We ran GGA-PBEsol on Ti₂MoCu (Fm3̄m) (remark: without LO-TO splitting) and found that its ω_max(Γ) is 257 cm^-1. When CaPtCu₂ (R3m) is calculated with PET-OMat-S (machine-learned potential) (remark: without LO-TO splitting), the ω_max(Γ) is 230 cm^-1. We ran GGA-PBEsol on ordered AuGaTe₁.₅Se₀.₅ (C2) (-2.4% biaxial strain in the (001) plane) (remark: without LO-TO splitting) and found that its ω_max(Γ) is 225 cm^-1. When KHBr₂ (R3̄m) is calculated with GGA-PBEsol (remark: without LO-TO splitting), the ω_max(Γ) is 975 cm^-1. When In₇P₆Sb (R3m) (+3% shear strain between [1-100] and [11-20]) is calculated with PET-OMAD-S (machine-learned potential) (remark: without LO-TO splitting), the ω_max(Γ) is 325 cm^-1. When CaAlBiO (P63mc) is calculated with PET-MAD-S 1.6+D3(BJ) (machine-learned potential) (remark: without LO-TO splitting), the ω_max(Γ) is 753 cm^-1. When ordered P₂Se₀.₅Te₂.₅ (C2/m) is calculated with PET-OMat-S (machine-learned potential) (remark: without LO-TO splitting), the ω_max(Γ) is 302 cm^-1. We ran GGA-PBEsol on CdMgZnSSe₂ (Cc) (+1.5% uniaxial strain along [010], other dimensions held) (remark: without LO-TO splitting) and found that its ω_max(Γ) is 327 cm^-1. When unstrained InP (zinc blende (B3), F-43m) is measured, the highest zone-centre phonon is 306.9 cm⁻¹ (confocal micro-Raman). We ran Vashishta (force field) on wurtzite InP (P63mc) (+3% shear strain between [11-20] and [0001]) (remark: without LO-TO splitting) and found that its ω_max(Γ) is 354 cm^-1. When Ru₂O₅ (C2/m) is calculated with GGA-PBEsol (remark: without LO-TO splitting), the ω_max(Γ) is 805 cm^-1. We ran optB86b-vdW on Au₃In (Pm3̄m) (remark: without LO-TO splitting) and found that its ω_max(Γ) is 135 cm^-1. When ordered SrZn₀.₅Cd₀.₅OSe (Cm) is calculated with r2SCAN meta-GGA (remark: without LO-TO splitting), the ω_max(Γ) is 514 cm^-1. When AlB₃PAs₃ (Pm) is calculated with GFN1-xTB (tight binding) (remark: without LO-TO splitting), the ω_max(Γ) is 683 cm^-1. We ran r2SCAN meta-GGA on C11b Cr2Al (I4/mmm) (+2% uniaxial strain along [100], other dimensions held) (remark: without LO-TO splitting) and found that its ω_max(Γ) is 395 cm^-1. We ran PET-MAD-S 1.6 (machine-learned potential) on Nb (Fddd) (at 3 GPa) (remark: without LO-TO splitting) and found that its ω_max(Γ) is 205 cm^-1. We ran r2SCAN meta-GGA on Rb₂TaMnF₆ (Fm3̄m) (remark: without LO-TO splitting) and found that its ω_max(Γ) is 483 cm^-1.